Computed values

r²SCAN predicts that ThPa4O10 (R-3m) has an atomic volume of 14 Å³ per atom.
r²SCAN gives K4ThO4 (C2/m) an atomic volume of 21 Å³ per atom.
r²SCAN gives LaY2Al2 (P4/mbm) an atomic volume of 27 Å³ per atom.
r²SCAN gives PtGe4 (P4/nbm) an atomic volume of 18 Å³ per atom.
r²SCAN predicts that Ni2Pt5Si (Pbam) has an atomic volume of 14 Å³ per atom.
r²SCAN+U+rVV10 predicts that Pb2Cu10O4(SeO3)4Cl7 (Cm) has an atomic volume of 17 Å³ per atom. When Pb2Cu10O4(SeO3)4Cl7 (C2/m) is measured, the volume is 17.64 Å³/atom (293 K, diffraction).
r²SCAN gives Zr3ZnC (Cmmm) an atomic volume of 18 Å³ per atom.
r²SCAN gives Zr3Zn3Al (Imm2) an atomic volume of 18 Å³ per atom.
r²SCAN predicts that Y3Rh2Au3 (P-62m) has an atomic volume of 21 Å³ per atom.
r²SCAN+rVV10 predicts that LaRhBi2 (C2/c) has an atomic volume of 27 Å³ per atom.
r²SCAN predicts that Y5MgRh6 (Immm) has an atomic volume of 19 Å³ per atom.
r²SCAN+rVV10 gives Na4AgBr5 (Immm) an atomic volume of 25 Å³ per atom.